## HgPbSSe (Pmm2)
PBEsol results
lowest optical phonon frequency at Γ (imaginary shown as negative): 13.20 cm⁻¹

## CdNi2Cl6, sheet
PBEsol results
largest single-site spin moment (m_max): 1.453 μB

## delta′-NbN, initial structure: P63/mmc
PBE results
mean atomic volume: 10.7 Å3/atom
measured: volume = 10.55 Å³/atom (diffraction)

## Ti2TaNbN4 (Pmm2)
PBEsol results
near-Fermi-level density of states (DOS, window half-width ≈ 0.2 eV): 0.389 states/eV per atom

## ordered Ge0.8Sn0.2 (I-4m2)
PBE results
formation enthalpy: 0.04 eV per atom

## Ba3Mn2S8 (R-3m)
PBEsol results
remark: not the ground state
mean atomic volume: 24.1 Å3/atom

## Na3ScF6 (Fm-3m), lattice parameters set to Na3AlF6 values
HSEsol results
calculated electronic band gap: 8.38 eV

## WTaSi2 (P-6m2)
r2SCAN results
lowest optical phonon frequency at Γ (imaginary shown as negative): 134.3 cm⁻¹

## CuAu-ordered Ga0.5Al0.5N (P-4m2), under biaxial strain of +3% in the (110) plane
PBEsol results
lattice strain perpendicular to the (110) planes: -3.461 %

## ordered Sn0.5Ge0.5O2 (Cmmm), applied [100]–[001] shear of +1.5%
PBE results
remark: without LO-TO splitting
highest optical phonon frequency at Γ: 727 cm⁻¹

## Ti3SiO8 (Cmmm)
HSE06 results
calculated lowest direct band-gap energy E_dir: 3.157 eV

## fluorite ZrO2
PBEsol results
transverse wave speed cT in a polycrystalline solid: 4.187 km s⁻¹
elastic Debye temperature θD: 630.0 K
measured: ZrO2 (phase not stated): transverse speed of sound = 3660 m/s (ceramic, sample density 5.70 g/cm3)

## Mn4FeNi5 (P4/mmm)
r2SCAN results
magnetic moment per atom: 2.22 μ_B/atom

## ordered Cd0.2Zn0.8Se (I-4m2), -1% uniaxial deformation along [001]
MACE-MPA-0 (machine-learned potential) results
strain energy: 0.285 meV per atom
uniaxial stress (tension positive): -0.359 GPa

## ordered PtSi0.25Ge0.75 (Pm), under biaxial strain of -1.2% in the (001) plane
PET-OMat-S (machine-learned potential) results
mean atomic volume: 18.3 Å3/atom

## PbTiO3 (Amm2), -1% biaxial strain in the (100) plane
MACE-MPA-0 (machine-learned potential) results
strain energy: 0.974 meV per atom
mean in-plane normal stress in the tension-positive convention: -1.243 GPa

## ordered Cd0.5Hg0.5Te (P3m1), -3% [11-20] uniaxial strain, lateral dimensions fixed
PBEsol results
remark: without LO-TO splitting
highest optical phonon frequency at Γ: 153 cm⁻¹

## ordered Ga0.75Al0.25N (P-43m)
PBEsol results
mean atomic volume: 11.1 Å3/atom

## B1 HfN, at 1.5 GPa
PBE results
near-Fermi-level density of states (DOS, window half-width ≈ 0.2 eV): 0.311 states/eV per atom
average Fermi velocity: 10.71 10⁵ m/s
direction-averaged Drude plasma frequency: 9.143 eV
orientation-averaged ρλ product: 6.616 10⁻¹⁶ Ω m²
measured: HfN (Fm-3m): plasma energy = 7.3 eV (film, 295 K, Drude-Lorentz fit to published optical spectra)

## SiPb (Fm-3m)
r2SCAN results
mean atomic volume: 24.6 Å3/atom

## InSbO2Se2 (Cmmm), on the lattice of InSbO2S2
PBE results
calculated electronic band gap: 0.00 eV

## MnS2 (Pa-3)
r2SCAN results
mass density: 4.691 g cm⁻³
mean NN distance: 2.243 Å
a-axis length: 5.524 Å
avg. NN distance at the Mn site (6 neighbors): 2.308 Å
measured: MnS2 (hauerite (pyrite type), Pa-3): density = 3.463 g/cm³ (natural mineral, specific gravity)

## TiPt3Al6 (Amm2), at 5 GPa
PBEsol results
calculated electronic band gap: 0.00 eV

## HgZnS2 (P3m1), +3% uniaxial strain along [11-20], other dimensions held
SevenNet-l3i5 (machine-learned potential) results
remark: without LO-TO splitting
highest optical phonon frequency at Γ: 296 cm⁻¹